NiSn$_4$ (space group Ccce, #68), no spin | r2SCAN+rVV10 | calculated band gap E$_g$ 0.00 eV
aeschynite-type CrO$_6$WY | DFT (r2SCAN) | shear modulus G 99 GPa | E-modulus 251 GPa
ordered ZnSe$_{0.2}$S$_{0.8}$ (space group P3m1, #156) | DFT (r2SCAN) | shear modulus G 34 GPa | E-modulus 88 GPa
Ba$_9$O$_{24}$Sc$_2$Si$_6$ (space group R$\bar{3}$, #148) | DFT (r2SCAN) | cell volume per atom 15.1 Å³/atom
ScSe$_5$ (space group P2$_1$/c, #14) | DFT (r2SCAN) | shear modulus G 6 GPa | E-modulus 15 GPa
As$_2$O$_6$Sr (space group P$\bar{3}$1m, #162) | the RPA on formation and cohesion (on r2SCAN's orbitals) (remark: from grey As) | RPA formation energy -2.06 eV atom⁻¹
Ag2InGaTe2Se2 (space group C2) | DFT (r2SCAN) | formation energy from the elements -0.43 eV atom⁻¹
Ir2Pb3 (space group R-3c), (11-20) surface | DFT (r2SCAN) | surface formation energy 0.90 J m-2
rhombohedral antimony triiodide (space group R$\bar{3}$, #148) | r2SCAN+rVV10 | theoretical density 5.07 g/cc | energy relative to competing phases -127 meV per atom | cohesive energy of the solid 2.16 eV atom⁻¹; vs measured: density 4.92 g/cm³ (rhombohedral, 298 K), cohesive energy 1.73 eV per atom (heats of formation)
F$_8$Mg$_3$Na$_2$ (space group R$\bar{3}$m, #166) | hybrid DFT (HSE06) | calculated lowest direct bandgap 9.20 eV
AgAlFe$_2$Te$_4$ (space group I$\bar{4}$2m, #121) | r2SCAN+rVV10 | K$_0$ 50 GPa
fresnoite-type Ba$_2$O$_8$Si$_2$V | DFT (r2SCAN) | shear modulus G 44 GPa | E-modulus 114 GPa
Hg$_2$S$_2$TeZn (space group Cmc2$_1$, #36) | r2SCAN+rVV10 | K$_0$ 58 GPa
Co$_2$Fr$_2$K$_4$O$_5$ (space group P4$_2$/mnm, #136) | r2SCAN+rVV10 | K$_0$ 42 GPa
Ge$_2$IrY (space group Immm, #71) | DFT (r2SCAN) | reaction energy for release of solid Y 2.70 eV per Y atom
NaO$_6$Pt$_3$ (space group Cmmm, #65) | hybrid DFT (HSE06) | calculated band gap E$_g$ 0.00 eV
MnNi3Ge2 (space group P21/m) | DFT (r2SCAN) | magnetization M 0.00 μ_B/atom
Y2PtGa3 (space group Cm) | DFT (r2SCAN) | magnetization M 0.00 μ_B/atom
Ba$_4$Fe$_4$O$_{11}$ (space group Amm2, #38) | DFT (r2SCAN) | theoretical density 6.27 g/cc | energy relative to competing phases 21 meV per atom | cohesive energy of the solid 5.33 eV atom⁻¹
Hg$_2$S$_3$TeZn$_2$ (space group C2, #5) | G0W0 with spin-orbit coupling | calculated band gap E$_g$ 1.35 eV
Lu2Ni2Al (space group Immm) | PBEsol+DMFT at 600 K with a fixed double counting | share of the density of states projected onto magnetic ions at the poorer gap edge in dynamical mean-field theory (0 if there is no gap or a wide band sets it) 0.00 %
HfLaRh (space group P4/nmm, #129) | DFT (r2SCAN) | cell volume per atom 24.3 Å³/atom
K$_2$C$_3$O$_3$N$_3$H (dipotassium cyanurate) (space group Cmcm, #63) | DFT (r2SCAN) | formation energy from the elements -1.02 eV atom⁻¹
CeNa$_6$O$_5$ (space group I4mm, #107) | DFT (r2SCAN) | formation energy from the elements -2.01 eV atom⁻¹
Fe$_4$HfMn(211) surface (space group F$\bar{4}$3m, #216) | DFT (r2SCAN) | surface formation energy 2.40 J m-2
AsCrTi (space group P$\bar{6}$2m, #189) | DFT (r2SCAN) | shear modulus G 74 GPa | E-modulus 183 GPa
Al$_8$Cr$_4$Er (space group I4/mmm, #139) | DFT (r2SCAN) | critical strain at the ideal tensile strength 28 % | theoretical tensile strength along c 15.1 GPa
Ag$_2$Al$_2$STe$_3$(110) surface (space group C2, #5) | r2SCAN+rVV10 | surface formation energy 0.45 J m-2
tetragonal barium peroxide | r2SCANh | cell volume per atom 16.5 Å³/atom; vs measured: volume 16.33 Å³/atom (diffraction)
Cr$_2$V$_3$(110) surface (space group I4/mmm, #139) | DFT (r2SCAN) | surface formation energy 2.56 J m-2
fcc cobalt, no spin | DFT (r2SCAN) | formation energy from the elements 0.50 eV atom⁻¹; vs measured: Co (face-centered cubic, Fm-3m): formation enthalpy 0.11 kcal/mol (298 K, relative to hexagonal Co)
Ca$_6$Se$_8$Zr (space group Fm$\bar{3}$m, #225) | G0W0 with spin-orbit coupling | calculated band gap E$_g$ 3.10 eV